Calculated properties

crystal  symmetry  case  observed  method  remark  result
Ba3 In1 O1  Pm3̄m, #221  -  -  r2SCAN  -  density of states within about 0.2 eV of the Fermi energy 0.940 states/eV per atom; isotropic shear modulus μ (Hill approximation) 15.88 GPa; modulus of elasticity (Hill average) 41.40 GPa; C11 51.86 GPa; C12 26.75 GPa; C44 18.58 GPa
C3 Ge1 Si5 Sn3  Cm, #8  biaxially strained by -3% in the (001) plane  -  PBEsol  -  E_strained − E_unstrained 24.53 meV/atom; half-trace of the in-plane stress tensor (compression negative) -7.168 GPa
Ge1 Hf3 Sn2  P3m1, #156  -  -  HSE03  -  cell volume per atom 25.1 Å³/atom
Se1 Sn1  Cmc2₁, #36  -  Se1 Sn1 (orthorhombic (GeS-type, Pnma)): smallest direct gap = 1.07 eV (single crystal, 20 K, photoreflectance)  N12-SX  -  calculated direct band gap 1.148 eV
Hf2 Pt2 Se7 Te1  Pm, #6  -  -  rVV10  -  formation energy -0.72 eV per atom
Al1 V2  Cmcm, #63  under 6 GPa  -  PBEsol  -  cell volume per atom 13.2 Å³/atom
Fr1 Nb1 S1 Se3 Tl2  Cm, #8  -  -  PET-MAD-S 1.6 (machine-learned potential)  -  formation energy -0.95 eV per atom
Ge1 Ni2 Si1 Sr1  Fmm2, #42  -  -  PBEsol  -  density of states within about 0.4 eV of the Fermi energy 0.632 states/eV per atom; maximum zone-centre phonon frequency ω_max of the modelled cell 351.9 1/cm; ΔE_mix vs. I4/mmm SrNi₂Si₂ and I4/mmm SrNi₂Ge₂ -0.352 meV/atom
Ag2 O4 U1  I4/mmm, #139  -  -  HSE06  without LO-TO splitting  highest-frequency Γ mode without LO–TO splitting 758 1/cm
Al1 Cd1 Ga1 Na2 O8 Zn3  P1, #1  -  -  PBEsol  -  effective mass of electrons 0.26 mₑ
Au4SrAs2  R-3m  -  -  LDA  -  formation energy -0.29 eV per atom
Ga1 Hg2 Na1 S4  I4̄2m, #121  -  -  HSE06  -  formation energy -0.66 eV per atom